DFT results

Ir4Cu (#87) by r2SCAN meta-GGA -> electronic DOS in a window of about ±0.2 eV centered on the Fermi energy 0.824 states/eV per atom
Y2Pd3AgAl4 (#115) by MN15-L -> electronic DOS in a window of about ±0.4 eV centered on the Fermi energy 0.599 states/eV per atom
In4GaAs3Sb2 (#160), (11-20)-oriented surface, 4.4 Å thick film by DFT-LDA -> E_vac − E_CBM 3.9 eV
Zr3NbC4 (#65), neutral missing C atom (v_C) (next to 1 Nb and 5 Zr), 32-atom supercell, referenced to the pure elements by HSE06 hybrid DFT (remark: doubtful: it includes the strain energy of another functional's geometry) -> E_f 1.0 eV
SrBeSbH (#156) by MS-PBEl -> electron effective mass 0.47 m_0
V2ZnN (R-3m) by DFT (PBEsol) -> electronic DOS in a window of about ±0.2 eV centered on the Fermi energy 0.594 states/eV per atom, average v_F 3.158 10⁵ m/s, isotropic shear modulus μ (Hill approximation) 112.4 GPa, VRH Young's modulus 280.0 GPa, C11 371.5 GPa, C12 69.05 GPa
Co5Si (P4/mmm), (101) surface, 7.4 Å film by DFT-LDA (remark: doubtful: it includes the strain energy of another functional's geometry) -> E_surf 3.1 J/m²
FeIr2Pd (#166), (11-20)-oriented surface, 8.1 Å thick film by vdW-DF -> work function Φ 4.4 eV
ordered Cd0.6Zn0.4S (#44), (1 0 0)-oriented surface, 7.9 Å thick film by HSE06 hybrid DFT -> nearest-neighbor distance averaged over all atoms 2.361 Å, slab thickness between the outermost nuclei 6.353 Å, min. internuclear distance 2.269 Å
Ca3Pt6B2Si (#12), neutral missing Ca atom (v_Ca) (16-fold site), 36 atoms/cell by HSE06 hybrid DFT -> electronic DOS in a window of about ±0.4 eV centered on the Fermi energy 0.260 states/eV per atom
CuSiO3 (#51), Ti at the Si position (Ti_Si), doped with 12.5% titanium by CAM-B3LYP (remark: not the ground state) -> theoretical widest band gap in the vicinity of the Fermi level 7.006 eV, theoretical energy gap between occupied and unoccupied states 7.006 eV, total spin magnetic moment of the cell 8 μ_B, highest spin magnetic moment among all atomic sites 0.780 μ_B; vs experiment: undoped CuSiO3 (dehydrated dioptase, R-3): band gap = 3.52 eV (powder, 300 K, UV-VIS reflectance)
Ca2Ni4InSb3 (P-4m2), neutral Sb-on-Ni antisite (site 2 of 3), 30-atom cell by r2SCAN meta-GGA -> avg. 1NN radial relaxation around the defect (+ outward, − inward) 0.306 Å, maximum change in position of a host atom 0.559 Å
ordered SrS0.25Se0.75 (#13) by r2SCAN meta-GGA (remark: doubtful) -> electron effective mass 0.40 m_0
beta-Cr2N (#162), (10-10)-oriented surface, 16.3 Å thick film by optPBE-vdW -> work function Φ 4.5 eV; vs experiment: Cr2N (P-31m): work function = 3.45 eV (film, ion-plasma coating, glow-discharge cleaned, contact potential difference)
LuBi2O4At (#123), Mg at the Bi position (Mg_Bi), on 1 of 8 sublattice sites by HSE06 hybrid DFT (remark: doubtful: it includes the strain energy of another functional's geometry) -> substitution energy E_sub -1.6 eV
Sc2NiIn2Sn4 (Cmmm), (100) surface, 8.5 Å film by DFT-LDA -> work function Φ 4.4 eV
LiTaIrAl (#216), neutral antisite Ta on the Li sublattice (Ta_Li), 32 atoms/cell by r2SCAN meta-GGA (remark: doubtful: the moment doesn't fit the electron count, so bands are partly filled on this k-mesh) -> total spin magnetic moment of the cell 2.214 μ_B, highest spin magnetic moment among all atomic sites 0.784 μ_B
LaIrRhSb2 (#129), neutral antisite Sb on the Rh sublattice (Sb_Rh), 30-atom supercell, referenced to the pure elements by PET-OMat-S (machine-learned potential) -> E_f 1.5 eV
TiSe, (11-20) film, with a thickness of about 8 Å by r2SCAN meta-GGA -> electronic DOS in a window of about ±0.2 eV centered on the Fermi energy 0.752 states/eV per atom
Co3Ag (#59) by HSE06 hybrid DFT -> ΔH_f 0.1 eV per atom
zircon-type TmVO4, (1 0 0)-oriented surface, 3.5 Å thick film by r2SCAN meta-GGA (remark: doubtful: it includes the strain energy of another functional's geometry) -> E_surf 0.7 J/m²
AuI (#12), sheet, thickness of 4 layers by rVV10 (remark: doubtful) -> hole effective mass (harmonic mean over directions) 0.255 m_0
Fe5NiB6 (#38), Se at the B position (Se_B) (site 1 of 4), on 1 of 18 sublattice sites by r2SCAN meta-GGA (remark: doubtful: the cell isn't fully relaxed) -> electronic DOS in a window of about ±0.4 eV centered on the Fermi energy 0.464 states/eV per atom, spin polarization near the Fermi level -37.89 %, total spin magnetic moment of the cell 26.56 μ_B, highest spin magnetic moment among all atomic sites 2.158 μ_B
Gd2AgZn (#123), (1 1 0)-oriented surface, 10.1 Å thick film by r2SCAN meta-GGA (remark: doubtful: it includes the strain energy of another functional's geometry) -> E_surf 1.0 J/m²